DFT results

compound	space group	system	functional	theoretical lowest direct bandgap [eV]	experiment
HfO2	P42/nmc	(100) surface, 9.0 Å film	HSE06@PBE	4.931	bulk HfO2 (phase not stated): smallest direct gap 5.9 eV
chalcopyrite AgGaS2(110) surface	-	thickness t = 10.0 Å	PBE0@PBE	3.596	bulk AgGaS2 (I-42d): band gap 2.73 eV